| formula | symmetry | case | lab value | functional | remark | result |
|---|---|---|---|---|---|---|
| ferroelectric LiTaO3 | - | - | formation enthalpy -1416 kJ/mol, or -2.935 eV/atom (rhombohedral, powder, 298 K, oxide melt solution calorimetry with thermochemical cycle) | r2SCAN | doubtful: it includes the strain energy of another functional's geometry | E_f -3.0 eV atom⁻¹ |
| Se(110) slab | Pbam | 10.9 Å film | - | PBEsol | doubtful | average DOS within approximately ±0.2 eV of the Fermi level 0.423 states/eV per atom |
| LaNi2SiGe | Fmm2 | - | - | PET-OMat-S (machine-learned potential) | - | volume 17 Å^3/atom |
| InGaSe2 | P3m1 | isolated sheet, 3 layers | - | PBE+D3(BJ) | doubtful | electron affinity χ 4.4 eV |
| MgCd4ZnTe6 | Cm | antimony incorporated on the cadmium sublattice (site 4 of 4), 1 in 12 | - | revPBE | - | computed largest gap near EF 0.524 eV; computed electronic gap between occupied and empty levels 0.270 eV |
| L12 PdAu3 | - | - | - | EAM (force field) | - | Debye temperature (elastic) 183.1 K |
| InS | I4/mcm | - | InS (orthorhombic, Pnnm): density 5.2 g/cm³ (298 K) | r2SCAN | - | ρ 4.757 g/cm^3; average nearest-neighbor distance 2.697 Å; cell length a 7.878 Å; c 6.610 Å; average distance from In to its 4 nearest neighbors 2.915 Å |
| Mo2SSe3 | P3m1 | Nb substituting for Mo (next to 6 Se), 12.5% Nb | - | r2SCAN+D3(BJ) | doubtful: the moment doesn't fit the electron count, so bands are partly filled on this k-mesh | net magnetic moment of the simulation cell (spin only) 0.688 Bohr magnetons; max. atomic spin moment ms 0.137 Bohr magnetons |